DFT results

We ran PBEsol on Mg2Hg3Te5 [Imm2] and found that its length of lattice vector a is 4.612 Å, its b-axis lattice constant is 22.97 Å, its c lattice constant is 6.438 Å, its calculated density is 6.273 g/cm^3, its average distance from each atom to its closest neighbor is 2.798 Å and its shortest Te–X distance (X in the first shell) is 2.786 Å.
When ZnMgO2 [R-3m] (-1.5% (0001) biaxial strain) is calculated with PBEsol, the cell volume per atom is 9.3 Å^3/atom.
We ran PBE+D3(BJ) on MgSnO2 [Cm] and found that its calculated density is 4.274 g/cm^3, its average distance from each atom to its closest neighbor is 2.055 Å, its length of lattice vector a is 14.25 Å, its b-axis lattice constant is 5.438 Å, its c lattice constant is 5.339 Å and its lattice parameter β (conventional cell) is 99.46 °.
We ran PW91 on NaCl-type zirconium monoarsenide and found that its K0 is 123 GPa.
When tin(IV) oxide [P42/nmc] is calculated with PET-OMAD-S (machine-learned potential) (remark: without LO-TO splitting), the maximum zone-center phonon frequency (no LO-TO splitting) is 704 cm-1. When SnO2 (rutile, P42/mnm) is measured, the highest zone-centre phonon is 782 cm⁻¹ (single crystal, B2g).
When AlTlZrAs2 [P-4m2] is calculated with PET-OMat-S (machine-learned potential) (remark: without LO-TO splitting), the maximum zone-center phonon frequency (no LO-TO splitting) is 281 cm-1.
We ran PBE on half-Heusler titanium cobalt antimonide (-2.4% (111) biaxial strain) and found that its E_strained − E_unstrained is 16.33 meV atom⁻¹ and its mean in-plane stress σ∥ (positive = tensile) is -6.393 GPa.
When ZrSi5N8 [Pm] is calculated with vdW-DF-C09, the conduction-band effective mass is 1.15 m_0.
We ran PBEsol on Al5GaP2Sb4 [Cm] (uniaxial strain ∥ [010]: +3%) and found that its length of lattice vector a is 15.38 Å, its b-axis lattice constant is 4.304 Å, its c lattice constant is 9.944 Å, its calculated density is 3.959 g/cm^3, its average distance from each atom to its closest neighbor is 2.525 Å and its shortest Al–X distance (X in the first shell) is 2.446 Å.
When magnesium tin nitride [P3m1] (constrained to the MgGeN2 lattice) is calculated with HSE06+D3(BJ), the calculated minimum direct energy gap is 1.514 eV. In the lab, unstrained MgSnN2 (alloy, Fm-3m) shows a band gap of 2.3 eV.
We ran PBEsol on defect chalcopyrite zinc selenogallate (+1% (001) biaxial strain) and found that its conduction-band effective mass is 0.13 m_0.
When GeSi3O8 [Cmmm] is calculated with SevenNet-0+D3(BJ) (machine-learned potential), the cell volume per atom is 8.3 Å^3/atom.
We ran PBE on a two-dimensional (2D) nanosheet of W2S3Se (strained +2% along both in-plane axes) and found that its average distance from each atom to its closest neighbor is 2.452 Å, its distance between the outermost atomic planes is 3.258 Å, its shortest S–X distance (X in the first shell) is 2.424 Å and its maximum first-shell bond length around sulfur is 2.441 Å.
We ran PBE on a sheet of ZrSe2 and found that its IP is 5.62 eV.
We ran MACE-MPA-0 (machine-learned potential) on In2Ag8AuSb [Amm2] (-1.6% (001) biaxial strain) and found that its E_strained − E_unstrained is 2.472 meV atom⁻¹ and its mean in-plane stress σ∥ (positive = tensile) is -1.242 GPa.
When a sheet of WReS4 (-2% uniaxial strain in its plane, at right angles to a shortest lattice vector) is calculated with PBE, the work function φ is 4.22 eV.
We ran HSE06@PBE on silicon(IV) oxide [I41/amd] and found that its calculated band-gap energy is 8.18 eV. Experiment gives SiO2 (amorphous, fused silica) a band gap of 9.0 eV (298 K).
We ran PBE on cubic CsPbCl3 [Pm-3m] and found that its calculated density is 3.953 g/cm^3, its average distance from each atom to its closest neighbor is 3.099 Å, its length of lattice vector a is 5.724 Å and its ⟨dNN⟩ (Cl site, 2-fold coordination) is 2.862 Å. Experimentally, CsPbCl3 (Pm-3m) has a density of 4.168 g/cm³ (cubic perovskite, 323 K, X-ray density) and a = 5.605 Å (cubic).
When Zr2PbBaO6 [Pmm2] (uniaxial strain ∥ [001]: +1%) is calculated with PBEsol, the cell volume per atom is 14.5 Å^3/atom.
When Pb2SSe [P4/mmm] is calculated with LDA, the calculated band-gap energy is 0.24 eV. As measured, PbS0.5Se0.5 (alloy, Fm-3m) has a band gap of 0.33 eV (300 K).
We ran PBEsol on a two-dimensional (2D) nanosheet of SnZrTe4 (strained -0.8% along both in-plane axes) and found that its work function φ is 5.13 eV.
We ran PBE+D3(BJ) on ReSSe [R3m] and found that its cell volume per atom is 17.9 Å^3/atom.
When 3R-tungsten(IV) sulfide is calculated with rVV10, the formation energy per atom is -0.90 eV atom⁻¹. When WS2 (P63/mmc) is measured, the formation enthalpy is -62 kcal/mol (298 K).
We ran PBE+U on VLiF6 [P21/c] and found that its length of lattice vector a is 5.355 Å, its b-axis lattice constant is 5.428 Å, its c lattice constant is 9.317 Å and its lattice parameter β (conventional cell) is 125.1 °.
We ran PBEsol on VTaS5 [Pm] (constrained to the TaNbS5 lattice) and found that its DOS within ~0.2 eV of EF is 0.654 states/eV per atom, its spin polarization P close to the Fermi level is 22.50 % and its largest single-site spin moment (m_max) is 0.755 Bohr magnetons.
We ran PBE on Ti2ZrN3 [Immm] ((001) biaxial strain, ε∥ = -3%, ε⊥ = 0) and found that its DOS within ~0.2 eV of EF is 0.402 states/eV per atom, its E_strained − E_unstrained is 40.87 meV atom⁻¹ and its mean in-plane stress σ∥ (positive = tensile) is -21.94 GPa.
When Al2Ga3N5 [I-4m2] is calculated with PBE, the cell volume per atom is 11.3 Å^3/atom.
When LiI [Fm-3m] (at 2 GPa) is calculated with PBE, the cell volume per atom is 25.1 Å^3/atom. As measured, LiI (Fm-3m) at ambient pressure has a volume of 27.00 Å³/atom (diffraction).
We ran PBEsol on γ-trisilicon tetranitride [Fd-3m] (-1.6% (110) biaxial strain) and found that its E_strained − E_unstrained is 10.74 meV atom⁻¹ and its mean in-plane stress σ∥ (positive = tensile) is -13.06 GPa.
We ran SCAN on ZnMnCdS3 [Imm2] (+1.5% (001) biaxial strain) and found that its magnetic moment per atom is 0.00 μB per atom.
We ran PBEsol on NiYC2 [Amm2] (-2% (001) biaxial strain) and found that its DOS within ~0.2 eV of EF is 0.354 states/eV per atom, its mean carrier speed at the Fermi energy is 3.342 10⁵ m/s, its E_strained − E_unstrained is 9.174 meV atom⁻¹ and its mean in-plane stress σ∥ (positive = tensile) is -6.253 GPa.
When Mo2TiWTe8 [Pmm2] (ε = +1.5% along [100], all other strain components zero) is calculated with r2SCAN, the DOS within ~0.4 eV of EF is 0.378 states/eV per atom.